Formula, Symmetry, Case, Theory, Cell volume per atom [Å³ per atom], experimental value
cubic elemental tantalum (Ta), "Im-3m, cubic", biaxially strained by +2% in the (001) plane, r2SCAN, 18.4, unstrained Ta (Im-3m): volume = 18.01 Å³/atom (diffraction)